DFT results

Compound & Space group & System & Functional & Remark & Result & experimental value \\
\hline
MgZn4Se5 & I-4m2 & - & hybrid DFT (HSE06) & - & lowest zone-centre optic mode frequency (negative when imaginary) 49.14 cm-1 & - \\
rhombohedral Al$_4$C$_3$ & - & (10-10) biaxial strain, ε = -1% & DFT-PBEsol & - & lowest zone-centre optic mode frequency (negative when imaginary) 166.6 cm-1; average κ$_L$ at 300 K 27.54 W/(m K); κ$_{lat}$ ⊥ c at 300 K 28.47 W/(m K); c-axis lattice thermal conductivity at 300 K 25.68 W/(m K); average κ$_L$ at 300 K (isotopically pure) 27.59 W/(m K) & - \\
NbWRu6Si4 & No. 139 & +0.5% uniaxial strain along [001] & DFT (r2SCAN) & - & density of states within about 0.4 eV of the Fermi energy 0.473 states/eV per atom; E(ε) − E(0) 0.338 meV atom⁻¹; uniaxial normal stress (compression negative) 1.503 GPa & - \\
trigonal barium magnesium copper silicide BaMgCu$_2$Si$_2$ & #164 & - & DFT (r2SCAN) & - & density of states within about 0.2 eV of the Fermi energy 0.459 states/eV per atom; intraband plasma frequency ω$_p$ (isotropic average) 4.567 eV; intraband plasma energy for polarisation parallel to the basal plane 4.945 eV; ω$_p$ ∥ c 3.698 eV; mean ρ$_0$ × λ over crystal directions 14.23 10⁻¹⁶ Ω m²; (ρλ)_ab 12.52 10⁻¹⁶ Ω m² & - \\
monoclinic Ba$_2$MgIn$_3$ intermetallic & #8 & - & SevenNet-l3i5 (machine-learned potential) & - & B$_0$ 29 GPa & - \\
Ba10CaLa & I4/mmm & -2% biaxial strain in the (100) plane & hybrid DFT (HSE06) & - & calculated energy gap 0.0 eV & - \\
tetragonal ruthenium cobalt nickel silicide RuCoNi$_2$Si$_8$ & #123 & - & PET-OMat-S (machine-learned potential) & - & average volume per atom 14 Å3/atom & - \\
tetragonal ScTiAg$_4$Al$_2$ intermetallic & #123 & - & hybrid DFT (HSE06) & - & calculated energy gap 0.0 eV & - \\
tetragonal Ga$_2$SiSe & #122 & (100) biaxial strain, ε = -0.5% & DFT-PBEsol & without LO-TO splitting & top zone-centre optical mode 404 cm-1 & - \\
monoclinic SiGe$_5$Sb$_8$ & #9 & - & PET-MAD-S 1.6 (machine-learned potential) & - & ΔH$_f$ 0.3 eV per atom & - \\
stannite-type Cu$_2$HgSnSe$_4$ & - & - & DFT (LDA) & - & average volume per atom 24 Å3/atom & volume 24.25 Å³/atom (diffraction) \\
tetragonal manganese copper silicide Mn$_2$CuSi & #123 & - & optB86b-vdW & - & net magnetization 1.2 μB per atom & - \\
trigonal Ga$_2$SbN$_2$As & #156 & lattice fixed to that of Ga$_2$AlN$_2$As & DFT (r2SCAN) & - & average nearest-neighbor distance ⟨d$_{NN}$⟩ 2.012 angstrom; average distance from the Sb site to its 4 nearest neighbors 2.166 angstrom & - \\
rhombohedral MgAl$_4$As$_4$Se & #160 & - & TASK & - & calculated smallest valence-to-conduction band gap at the same k-point 3.132 eV & - \\
AlGa3P3As & R3m & - & DFT-PBEsol & - & ΔH$_f$ -0.4 eV per atom & - \\
stannite Cu$_2$CdSiTe$_4$ & - & under uniaxial strain of -1% in the [100] direction & mBJ & - & calculated smallest valence-to-conduction band gap at the same k-point 0.970 eV & - \\
BiGaO3 & Pcca & +1.2% uniaxial strain along [001] & DD-r2SCANH & - & calculated smallest valence-to-conduction band gap at the same k-point 3.861 eV & - \\
hexagonal yttrium silver aluminum silicide Y$_3$AgAl$_3$Si$_2$ & #189 & - & DFT (r2SCAN) & - & room-temperature resistivity 53 μΩ-cm & - \\
tetragonal Rb$_2$Mg$_2$PSb & #99 & - & AM05 & - & ΔH$_f$ -0.6 eV per atom & - \\
BeZnCd2SeTe3 & Amm2 & - & r2SCAN+SOC & - & ΔH$_f$ -0.6 eV per atom & - \\
YScAl2N4 & C2/m & - & DFT (r2SCAN) & - & ΔH$_f$ -1.6 eV per atom & - \\
hexagonal Pt$_5$In intermetallic & #189 & - & DFT (LDA) & - & ΔH$_f$ -0.2 eV per atom & - \\
rhombohedral indium gallium aluminum phosphide In$_3$GaAlP$_5$ & #160 & - & PET-MAD-S 1.6 (machine-learned potential) & - & average volume per atom 24 Å3/atom & - \\
PdPbF6 & R-3 & -1% biaxial strain in the (0001) plane & optB88-vdW & - & average volume per atom 15 Å3/atom & - \\
Ru2AgCu3 & Amm2 & at 6 GPa & r2SCAN+rVV10 & - & average volume per atom 13 Å3/atom & - \\
monoclinic MgCdZn$_2$Te$_2$S$_2$ & #8 & - & SevenNet-0+D3(BJ) (machine-learned potential) & - & shear sound speed (polycrystalline) 1.665 km s⁻¹; Debye temperature from elastic constants 189.6 K & - \\
NaLiH6PtO6 & P3 & - & rVV10 & doubtful & electron band mass 1.33 m_0 & - \\
hexagonal Sc4InSiC2 & P-6m2 & - & SevenNet-l3i5 (machine-learned potential) & - & lowest zone-centre optic mode frequency (negative when imaginary) 67.64 cm-1 & - \\
trigonal Hg$_4$SiGe$_3$Te$_4$ & #156 & - & rVV10 & - & B$_0$ 22 GPa & - \\
trigonal Ge$_3$SeTe$_2$ & #156 & - & DFT (r2SCAN) & - & lowest zone-centre optic mode frequency (negative when imaginary) 47.18 cm-1 & - \\
monoclinic BaSrMgB$_2$S$_6$ & #8 & - & PET-MAD-S 1.6 (machine-learned potential) & - & Γ-point frequency of the computational cell's topmost phonon branch 858.6 cm-1 & - \\
monoclinic Mo$_5$WPt$_2$ intermetallic & #12 & - & r2SCAN+SOC & doubtful: it includes the strain energy of another functional's geometry & energy relative to the composition-weighted average of Mo$_3$Pt and W$_3$Pt in their P2/m forms -2.467 meV atom⁻¹ & - \\